| formula | symmetry | system | functional | remark | result | measured |
|---|---|---|---|---|---|---|
| strontium bromoiodide | P4/nmm | at 0.5 GPa | PBE+D3 | - | volume 37.8 Å³/atom | - |
| YMn2Sb2 | P-3m1 | - | DFT-PBEsol | - | magnetization M 0.00 μ_B/atom | - |
| anatase titania | I4_1/amd | - | rigid-ion Morse (force field) | - | ΔE relative to Pbcn 11.59 meV atom⁻¹ | - |
| Ba2SeS | P4/mmm | - | rev-vdW-DF2 | without LO-TO splitting | highest optical phonon frequency at Γ 149 1/cm | - |
| calcium zirconium oxide | R-3 | - | DFT-PBE | doubtful | harmonic mean of the directional hole effective masses 2.607 m₀ | - |
| CsNaGe2Br6 | Pm | - | PET-OMAD-S (machine-learned potential) | - | ΔH_f -1.11 eV per atom | - |
| ScInGa2O6 | R3 | +2.4% biaxial strain in the (0001) plane | DFT-PBEsol | - | strain energy 14.10 meV atom⁻¹; ⟨σ_∥⟩ (tension positive) 8.808 GPa | - |
| AlGa3B4N4P4 | P-6m2 | +3% biaxial strain in the (0001) plane, other dimensions held | HSE06@PBE | doubtful: the k-points may have missed a band edge, or a crossing of bands | calculated energy gap 0.64 eV | - |
| TiMo4Cr3N8 | P3m1 | at 6 GPa | DFT (r2SCAN) | - | lattice parameter a 2.790 angstrom; c 21.68 angstrom; density 7.951 g cm⁻³; average nearest-neighbor distance 2.082 angstrom; shortest N–neighbor distance in the first coordination shell 2.018 angstrom; distance from nitrogen to the furthest atom in its first coordination sphere 2.199 angstrom | - |
| MnFeGa4O8 | F-43m | - | DFT (r2SCAN) | not the ground state | maximum local spin moment 4.375 μB | - |
| AuAl | R-3m | - | SevenNet-0 (machine-learned potential) | - | incompressibility 117 GPa | - |
| baddeleyite-type NbNO | P2_1/c | - | PET-MAD-S 1.6 (machine-learned potential) | - | volume 10.8 Å³/atom | volume = 10.65 Å³/atom (diffraction) |
| Sn2Pb5Si | P3m1 | - | PET-MAD-S 1.6 (machine-learned potential) | - | G_Hill 13.81 GPa; Young's modulus E in the Hill approximation 36.77 GPa; elastic modulus C11 55.60 GPa; elastic modulus C12 28.51 GPa; elastic modulus C13 23.49 GPa; elastic modulus C33 65.15 GPa | - |
| Ta3Nb3Br16 | Cm | +1% biaxial strain in the (001) plane | rev-vdW-DF2 | doubtful: the gap is so narrow that the bands may be crossed or inverted | calculated E_g (direct) 0.064 eV | - |
| Au5Pd3Sn8 | P-3m1 | - | DFT (r2SCAN) | - | lattice parameter a 4.219 angstrom; c 22.57 angstrom; density 10.76 g cm⁻³; average nearest-neighbor distance 2.782 angstrom; shortest Au–neighbor distance in the first coordination shell 2.788 angstrom; distance from gold to the furthest atom in its first coordination sphere 2.902 angstrom | - |
| SnSi4C5 | I-4m2 | - | DFT-PBE | - | ΔH_f 0.01 eV per atom | - |